Calculated properties

[r2SCAN] tetragonal iron hemiboride [I4/mcm]: maximum local magnetic moment = 2.46 μ_B, magnetization = 1.97 T, magnitude of the spin polarisation of the Fermi-level density of states = 58 %, energy gain of the FM state over the most stable alternative spin configuration = 164 meV per magnetic atom [observed: ordered moment 1.9 μB (tetragonal CuAl2-type, for Fe), saturation magnetisation 1.51 T (293 K)]
[the RPA on formation and cohesion (on r²SCAN's orbitals)] tetragonal Pd5InAs [P4/mmm] (remark: from fcc In and grey As): RPA formation energy = -0.54 eV per atom
[HSE06] orthorhombic KGeON [Pca2_1]: calculated direct band gap = 4.47 eV
[HSE06] monoclinic NaAlP [C2/m]: calculated energy band gap = 0.97 eV
[r2SCAN] 6H-BaFeO3 [P6_3/mmc]: maximum local magnetic moment = 3.65 μ_B, magnetization = 0.62 T, magnitude of the spin polarisation of the Fermi-level density of states = 100 %, energy gain of the FM state over the most stable alternative spin configuration = 7 meV per magnetic atom [observed: BaFeO3 (cubic perovskite, Pm-3m): saturation moment per atom 0.7 μB (powder, in a saturating field, magnetisation)]
[r2SCAN] tetragonal Mn4N3 [I4/mmm]: maximum local magnetic moment = 3.33 μ_B, magnetization = 0.13 T, magnitude of the spin polarisation of the Fermi-level density of states = 47 %, energy gain of the FM state over the most stable alternative spin configuration = -198 meV per magnetic atom
[r2SCAN] monoclinic Li6Zr2O7 [C2/c]: magnetization M = 0.00 μ_B/atom
[r2SCAN] (01-11)-oriented trigonal Al2IrO6 surface [P321] (remark: may be polar): surface energy σ = 1.20 J m⁻²
[r2SCAN] (1 1 6)-oriented tetragonal La4Zn2O surface [I4/mmm]: surface energy σ = 0.94 J m⁻²
[PBEsol+DMFT at 600 K] monoclinic Mn3OF5 [C2/m]: share of the density of states projected onto magnetic ions at the poorer edge of that gap = 74 %
[r2SCAN] tetragonal ScIn3 [I4/mmm]: density = 7.04 g/cm3, cohesive energy per atom = 3.17 eV per atom, density of states at the Fermi level = 0.525 per eV per atom
[the RPA on formation and cohesion (on r²SCAN's orbitals)] tetragonal Rh2FeSn [I4/mmm]: atomisation energy per atom within the random phase approximation (RPA) = 5.15 eV per atom
[r²SCAN+rVV10] triclinic NaC3H10P2O7N·H2O [P-1]: calculated energy band gap = 5.49 eV
[r2SCAN] (1 1 -3)-oriented monoclinic BaCuN surface [C2/c]: surface energy σ = 0.87 J m⁻²
[r2SCAN] (0 1 0)-oriented monoclinic ordered In0.25Al0.75N surface [Cm]: surface energy σ = 1.96 J m⁻²
[r2SCAN] orthorhombic barium plutonate: density = 8.47 g/cm3, ΔE vs. competing phases = -25 meV per atom, cohesive energy per atom = 6.10 eV per atom [observed: BaPuO3 (cubic, Pm-3m): density 8.52 g/cm³]
[r2SCAN] (1 2 1)-oriented orthorhombic Ta2SbO6F surface [Imma]: surface energy σ = 0.29 J m⁻²
[r2SCAN] monoclinic Hf2BeSi [P2_1/m]: density = 10.08 g/cm3, ΔE vs. competing phases = -7 meV per atom, cohesive energy per atom = 5.95 eV per atom, density of states at the Fermi level = 0.48 per eV per atom
[r2SCAN] rhombohedral Rb3(CO3)F [R-3c]: heat of formation = -2.12 eV per atom
[rev-vdW-DF2] orthorhombic B4COCl6 [Pnma]: density = 1.81 g/cm3, ΔE vs. competing phases = 324 meV per atom
[r2SCAN] cubic YPo [Fm-3m]: average volume per atom = 31.8 Å³/atom [observed: volume 30.53 Å³/atom (diffraction)]
[r²SCANh] rhombohedral TlLaS2 [R-3m]: average volume per atom = 29.4 Å³/atom
[HSE06, with r²SCAN's spin-orbit correction] tetragonal Cu2MgGeTe4 [I-42m]: calculated bandgap of the PV cell absorber = 0.72 eV
[r²SCAN+D4] C6O3N6 [P21]: average volume per atom = 12.9 Å³/atom